Computed values

Crystal  Space group  System  Functional  Remark  Result  measured
PdNi3  Imm2  -  MACE-MPA-0 (machine-learned potential)  -  volume 12.2 A^3/atom  -
InAlPAs  P3m1  +3% uniaxial strain along [1-100]  PBEsol  -  volume 24.4 A^3/atom  -
CuPd2Ta  P4/mmm  -  M06-SX  -  calculated electronic band gap 0.00 eV  -
MnK2Cl4Br2  I4/mmm  -1.2% [001] uniaxial strain  HSE06  -  net magnetization 0.33 μ_B/atom  -
WPt2Cd  P4/mmm  -  HSE06  -  calculated electronic band gap 0.00 eV  -
Zn2Pb2S3Se  R3m  -  HSE06  -  calculated electronic band gap 0.52 eV  -
D0a Ni3Mo  -  biaxial ε_∥ = +0.8%, (001) plane  HSE06  -  calculated electronic band gap 0.00 eV  -
CrTi2NbN4  Cm  spins 120° spiral  r²SCAN  -  net magnetization 0.00 μ_B/atom  -
PbPt7  Fm-3m  in the unit cell of Pt7Ge  r²SCAN  -  bulk modulus K 315 GPa  -
C14H12Br4  P-1  -  PBEsol+D3  -  calculated electronic band gap 2.50 eV  -
SnVS2Se2  P-3m1  -  HSE06  doubtful: it includes the strain energy of another functional's geometry  heat of formation -0.60 eV atom⁻¹  -
B2 RhGa  Pm-3m  -  HSE06  -  density of states within about 0.2 eV of the Fermi energy 0.223 states/eV per atom; ⟨v_F⟩ 7.527 10⁵ m/s  -
ZnCoTa2  P4/mmm  -  RPA@r²SCAN  -  heat of formation 0.00 eV atom⁻¹  -
YRu3Si2  P6/mmm  -1% biaxial strain in the (10-10) plane  r²SCAN  -  volume 15.8 A^3/atom  -
MoLaN3  P21/m  +2% equibiaxial strain in (001), other strain components zero  GAM  doubtful  hole effective mass (harmonic mean over directions) 1.582 m0  -
V2YKO7  P4/mmm  -  PBE+U  -  calculated gap between occupied and unoccupied bands at the sampled k-points (may overestimate the band gap, reported as 0 below 0.1 eV) 0.47 eV  -
Ni5IrTaTi  Pmm2  -  r²SCAN  -  calculated density 12.10 g/cm³; avg. NN distance r_NN 2.551 angstrom; cell length a 3.649 angstrom; unit cell dimension b 3.712 angstrom; lattice parameter c 7.242 angstrom; mean distance d_avg of the 12 nearest atoms from the Ni site 2.585 angstrom  -
FePd3B4  Pmm2  -  PBEsol+DMFT  -  highest long-lived on-site d-electron moment in the paramagnetic (PM) phase 0.958 μB; instantaneous d-shell moment (maximum over sites) 1.927 μB; ratio of the quasiparticle effective mass to the band mass 2.015  -
ZnCu3Ni4  I4/mmm  -  LDA  doubtful: the average over energy may be far from the value at the Fermi level itself, and can even change the other way  density of states within about 0.2 eV of the Fermi energy 1.210 states/eV per atom  -
Ti2SrPbO6  P4/mmm  pressurized to 6 GPa  optB88-vdW  doubtful  hole effective mass (harmonic mean over directions) 1.450 m0  -
Mo (molybdenum)  -  biaxial ε_∥ = -0.75%, (111) plane  r²SCAN  -  volume 15.6 A^3/atom  unstrained Mo (Im-3m): volume = 15.58 Å³/atom (diffraction)
Hg7Se6Te  R3m  pressurized to 0.5 GPa  LDA  -  calculated electronic band gap 0.00 eV  -
MgPd5Cu2  I4/mmm  -  r²SCAN  -  calculated electronic band gap 0.00 eV  -
Al2B2P3Sb  R3m  -  PET-MAD-S 1.6 (machine-learned potential)  -  VRH shear modulus G 63.56 GPa; aggregate Young's modulus Y (VRH) 156.7 GPa; stiffness matrix element C11 188.2 GPa; stiffness matrix element C12 52.45 GPa; stiffness matrix element C13 41.13 GPa; stiffness matrix element C33 234.7 GPa  -
InPdSr  P-62m  -  r²SCAN  -  heat of formation -0.69 eV atom⁻¹  -
Ga6NiSr  P4/mmm  -  PBEsol  -  volume 18.0 A^3/atom  -
TaCsCl3  P63/mmc  -  r²SCAN  doubtful: the cells may be in different spin or electronic states, so their differences needn't come from the stated change  volume 27.7 A^3/atom  -
BiNiPd6  P4/mmm  -2% [001] uniaxial strain  r²SCAN  -  calculated electronic band gap 0.00 eV  -
Fe2Y4In3  P2/m  -  PBEsol  without LO-TO splitting  highest-frequency Γ mode without LO–TO splitting 280 cm⁻¹  -
CoAgCu3  R3m  -  PBEsol  -  density of states within about 0.2 eV of the Fermi energy 0.575 states/eV per atom; near-E_F spin polarization -47.39 %; maximum local spin moment 1.590 μB  -
Mn4N (tetramanganese nitride)  Pm-3m  -1.6% [111] uniaxial strain  PBEsol  doubtful  density of states within about 0.2 eV of the Fermi energy 0.951 states/eV per atom; near-E_F spin polarization 59.12 %; maximum local spin moment 3.018 μB; strain energy E_s 2.971 meV per atom; uniaxial stress σ (positive in tension) -5.885 GPa  unstrained Mn4N (Pm-3m): ordered moment = 3.9 μB (for Mn, corner Mn site)
SbB7P6As2  P3m1  -  MACE-MPA-0 (machine-learned potential)  -  stiffness matrix element C11 223.0 GPa; stiffness matrix element C12 83.71 GPa; stiffness matrix element C13 15.67 GPa; stiffness matrix element C33 142.8 GPa; stiffness matrix element C44 -13.84 GPa  -